Simulation summary

Ni$_{4}$NbV$_{3}$ (space group I4/mmm, no. 139) by r2SCAN -> lowest zone-centre optic mode frequency (negative when imaginary) 85.16 cm⁻¹
Ca$_{4}$As$_{2}$HI (space group R$\bar{3}$m, no. 166) by HISS -> calculated E$_{g}$ 2.46 eV
MgBeSe2 (space group P-4m2) by PBEsol (remark: doubtful: the cell and its end members may not have kept one structure) -> energy relative to the composition-weighted average of MgSe and BeSe in their F$\bar{4}$3m forms 71.24 meV per atom
CdS (space group P4$_{2}$/mnm, no. 136) by PBEsol -> V/N 26.1 A^3/atom [lab value: CdS (F-43m): volume 24.81 Å³/atom (diffraction)]
MnFe2Si (space group Fm-3m), +1.6% biaxial strain in the (110) plane, other dimensions held by HSE06 (remark: doubtful; without LO-TO splitting) -> highest-frequency Γ mode without LO–TO splitting 305 cm⁻¹
D03 Fe3Ga (space group Fm-3m) by HISS -> DOS within ~0.2 eV of E$_{F}$ 0.243 states/eV per atom, near-E$_{F}$ spin polarization -16.65 %, largest on-site spin moment 3.296 μ_B [lab value: ordered moment 2.5 μB (for Fe)]
Rb2HfF4Cl2 (space group C2/m) by DD-RSH-CAM -> calculated smallest direct gap 10.14 eV
CaMg$_{2}$Pt$_{2}$ (space group I4/mmm, no. 139) by HSE06 -> DOS within ~0.4 eV of E$_{F}$ 0.280 states/eV per atom
K$_{2}$Na$_{2}$GeO$_{4}$ (space group C2/m, no. 12), on the lattice of K2Na2SnO4 by PBEsol (remark: without LO-TO splitting) -> highest-frequency Γ mode without LO–TO splitting 492 cm⁻¹
TaNiAs (space group P6$_{3}$/mmc, no. 194) by HSE06 -> V/N 14.3 A^3/atom
ordered Mg$_{0.5}$Zn$_{0.5}$SnO$_{3}$ (space group R3, no. 146) by HISS -> effective mass of electrons 0.31 m_0
KNbSe$_{2}$ (space group P6$_{3}$/mmc, no. 194) by PBEsol -> calculated E$_{g}$ 0.70 eV
ordered Mg$_{0.5}$Cd$_{0.25}$Hg$_{0.25}$Te (space group Pm, no. 6) by PBEsol (remark: doubtful) -> mean electronic dielectric constant ε$_{∞}$ 7.979, direction-averaged n(0) 2.825
K2TeCl4 (space group I4/mmm) by PBEsol -> effective mass of electrons 0.74 m_0
Hf$_{3}$NbC$_{2}$N$_{2}$ (space group Pmm2, no. 25) by MACE-MPA-0 (machine-learned potential) -> V/N 11.8 A^3/atom
Zn2Ga2O5 (space group R3m), on the lattice of Cd2Ga2O5 by HSE06 -> calculated E$_{g}$ 2.28 eV